WNbS$_3$Se [P3m1, trigonal] was studied in r2SCAN+D3(BJ)-ATM, where its electronic density of states near the Fermi level (within about 0.2 eV) equals 0.447 states/eV per atom. barium mercury iron arsenide (BaHgFeAs$_2$) [F222, orthorhombic] was studied in PBE, where its magnetization M equals 0.00 μB per atom. Pb$_2$SbTaO$_6$ [Amm2, orthorhombic] was studied in SevenNet-0 (machine-learned potential), where its min. optical phonon freq. at Γ (imag. as negative) equals -67.25 cm-1. BaCoGaF7 [C2] was studied in r2SCAN, where its magnetization M equals 0.00 μB per atom. Within PBEsol, Y$_2$Mn$_2$O$_3$S$_3$ [P-4m2, tetragonal] is found to have a heat of formation of -1.75 eV atom⁻¹. titanium tin sulfide (TiSn$_2$S$_6$) [P-3m1, trigonal] (-2.4% (0001) biaxial strain) was studied in PBE+D3(BJ), where its cell length a equals 3.492 angstrom, its cell parameter along the c axis equals 17.43 angstrom, its crystallographic density D$_x$ equals 4.307 g/cm³, its average nearest-neighbor distance equals 2.504 angstrom, its minimum first-shell coordination distance d$_{min}$ of Ti equals 2.440 angstrom and its largest Ti–ligand distance in the first coordination shell equals 2.440 angstrom. Within PW91, the Ti-Ni-Zn compound TiNiZn$_2$ [Fm-3m, cubic] is found to have a heat of formation of -0.22 eV atom⁻¹. Within r2SCAN, ordered Zr$_{0.5}$Ti$_{0.5}$N [C2/m, monoclinic] (ordered variant in R-3m) is found to have an electronic density of states near the Fermi level (within about 0.4 eV) of 0.384 states/eV per atom and a configurational energy (C2/m ordering taken as zero) of -1.158 meV/atom. Within SevenNet-l3i5+D3(BJ) (machine-learned potential), ordered Hf$_{0.25}$Ti$_{0.75}$O$_2$ [Cmmm, orthorhombic] (-3% (100) biaxial strain) is found to have an elastic strain energy of 36.64 meV/atom and an average in-plane stress (tensile positive) of -18.51 GPa. Within PBE, ordered Hf$_{0.5}$Zr$_{0.5}$N [Pmmn, orthorhombic] is found to have a cell length a of 3.171 angstrom, a b of 5.468 angstrom, a cell parameter along the c axis of 5.496 angstrom, a crystallographic density D$_x$ of 10.38 g/cm³ and an average nearest-neighbor distance of 2.271 angstrom. gold manganese antimonide (AuMnSb) [F-43m, cubic] was studied in PET-OMat-S (machine-learned potential) (remark: not the ground state), where its volume per atom equals 22.5 Å³/atom. As measured, it has a volume of 21.58 Å³/atom (diffraction). Within PBE, a sheet of InGaS2 is found to have an average nearest-neighbor distance of 2.460 angstrom, a vertical distance between the top and bottom atoms of 4.941 angstrom, a cell length a of 3.769 angstrom and an average distance from the S site to its 3 nearest neighbors of 2.460 angstrom. Within PBE+U, Na4CuCrF8 [P4/mmm] is found to have a heat of formation of -2.65 eV atom⁻¹. Within r2SCAN, ZrMoN2 [R-3m] is found to have a volume per atom of 11.1 Å³/atom. An ultrathin sheet of In₆TeSSe₄ was studied in LDA (remark: doubtful), where its IP equals 5.53 eV. In2Ga3As2Sb3 [Cm] was studied in PET-OMat-S (machine-learned potential), where its heat of formation equals -0.16 eV atom⁻¹. lanthanum yttrium aluminum oxide (LaYAl$_2$O$_6$) [R32, rhombohedral] (uniaxial strain ε = -1% along [0001]) was studied in PBE, where its volume per atom equals 10.8 Å³/atom. indium lithium oxide (InLiO) [P4/mmm, tetragonal] (at p = 10 GPa) was studied in PW91, where its volume per atom equals 12.3 Å³/atom. H-LaBO3 [P21/m] (-2% uniaxial strain along [001]) was studied in PBE, where its min. optical phonon freq. at Γ (imag. as negative) equals 75.63 cm-1, its mean high-frequency relative permittivity equals 3.713 and its static refractive index n(0) averaged over directions equals 1.927. Experiment gives unstrained LaBO3 (Pnma) a refractive index of 1.882 (at 589 nm, greatest principal value). the Co-Ni-Al compound CoNiAl$_3$ [R3m, rhombohedral] (-1% (0001) biaxial strain) was studied in PBEsol, where its strain perpendicular to the (0001) plane equals 1.117 %. Within PBE, Ga5AlN3Sb3 [Pm] (+1% biaxial strain in the (010) plane) is found to have a largest Al–ligand distance in the first coordination shell of 1.975 angstrom. Within PBE, Ti$_5$SiN$_8$ [F-43m, cubic] (-2% (001) biaxial strain) is found to have a hole effective mass (harmonic mean over directions) of 0.592 m_e, an elastic strain energy of 10.86 meV/atom and an average in-plane stress (tensile positive) of -8.344 GPa. Li2TaTe2 [P-4m2] was studied in WC, where its electronic density of states near the Fermi level (within about 0.2 eV) equals 0.780 states/eV per atom. Within PBE+D3(BJ), VMoS$_2$Te$_2$ [P3m1, trigonal] is found to have an electronic density of states near the Fermi level (within about 0.2 eV) of 0.288 states/eV per atom, an electron spin polarization in an energy window around E$_F$ of -55.64 % and a largest single-site spin moment (m$_{max}$) of 0.675 Bohr magnetons.